First-principles data

SevenNet-0 (machine-learned potential) gives BaGa6Ru in P4/mmm a volume per atom of 20.7 Å³ per atom. r²SCAN+D3(BJ) gives C2H6Hg in P2_1/c (at 2 GPa) an effective mass of electrons of 0.83 m_0. HSE06 gives CdPbSe4Zn in I-4 (same cell size and shape as CdZnSnSe4) a calculated electronic band gap of 1.10 eV. PET-OMat-S (machine-learned potential) predicts that manganese monosilicide (MnSi) in Pm-3m has a volume per atom of 11.0 Å³ per atom. When MnSi (P213) is measured, the volume is 11.82 Å³/atom (diffraction). HSEsol predicts that AlCoNiCu in Pmmm has a magnetic moment of 0.38 μ_B/atom. HSE06 predicts that CrO8RbSe2 in P-3 (same cell size and shape as RbCrS2O8) has a magnetic moment of 0.25 μ_B/atom. SG4 predicts that SrIr2In9 in P6/mmm has a N(E) within ~0.4 eV of EF of 0.310 states/eV per atom. HSE06 predicts that lithium aluminate (LiAlO2) in I-42d (chemically ordered, I-42d) has a calculated electronic band gap of 6.96 eV. LDA gives stannite-type Cu2GeHgS4 (+2% (100) biaxial strain, out-of-plane dimension fixed) a strain-induced change in total energy of 8.353 meV atom⁻¹ and a direction-averaged in-plane stress σip (positive for tension) of 3.390 GPa. mBEEF gives As2Sb2Te3 in R-3m (remark: doubtful) a N(E) within ~0.2 eV of EF of 0.111 states/eV per atom. AM05 predicts that Cu2MnS4Ti in Fmm2 has a magnetic moment of 0.00 μ_B/atom. GGA-PBEsol predicts that MgMnAu2 in Fm-3m has a magnetic moment of 1.01 μ_B/atom. MACE-MPA-0 (machine-learned potential) predicts that Hf2N4VZr in Pmmm (remark: without LO-TO splitting) has a highest phonon wavenumber at q = 0 (without LO–TO splitting) of 504 cm-1. PET-OMat-S (machine-learned potential) predicts that B6N3PSb2 in P3m1 has a volume per atom of 10.8 Å³ per atom. GGA-PBEsol predicts that Al2CoMnPt2Ti2 in C222 (chemically ordered, P-4m2) has a calculated electronic band gap of 0.00 eV. PBEsol+DMFT gives GaRh2SnY in P4/nmm a largest long-lived d-shell local moment in the paramagnetic state of 0.047 μ_B, a largest instantaneous d-shell magnetic moment of 1.163 μ_B and a mass enhancement factor of 1.047. HSE06 predicts that NaGaCl3Br in P1 (on the lattice of AgGaCl3Br) has a calculated electronic band gap of 5.59 eV. r²SCAN gives PdCu3Au in Cm (at 8 GPa) a volume per atom of 12.9 Å³ per atom. PET-OMat-S (machine-learned potential) predicts that Fe3Mo in Pm-3n (same cell size and shape as CrFe3) has a bulk modulus B of 235 GPa. PET-OMat-S (machine-learned potential) gives Fe2Ge3La2Si in Cm a G_Hill of 50.19 GPa, a Hill-averaged Young's modulus of 126.6 GPa, a highest zone-center phonon frequency of the computed cell of 365.9 cm-1, a ΔE vs. Pm order of 29.59 meV atom⁻¹, a Poisson's ratio (Hill) of 0.262 and a polycrystalline longitudinal elastic wave velocity vl of 4.757 km/s. r²SCAN+rVV10 gives B2FeIrSc in I-4m2 a magnetic moment of 0.46 μ_B/atom. DD-r²SCANH gives C11H17NO3 in P1 (uniaxial strain ε = +1.5% along [001]) a calculated smallest valence-to-conduction band gap at the same k-point of 7.801 eV. r²SCAN gives AsBiRb2Sn2 in P3m1 (same cell size and shape as Rb2Sn2SbBi) a G_Hill of 11.54 GPa, a Hill-averaged Young's modulus of 28.24 GPa, an elastic tensor component C11 of 34.48 GPa, an elastic tensor component C12 of 10.32 GPa and an elastic tensor component C13 of 9.12 GPa. optB88-vdW gives Ga2TiZn in P4/mmm a volume per atom of 15.2 Å³ per atom.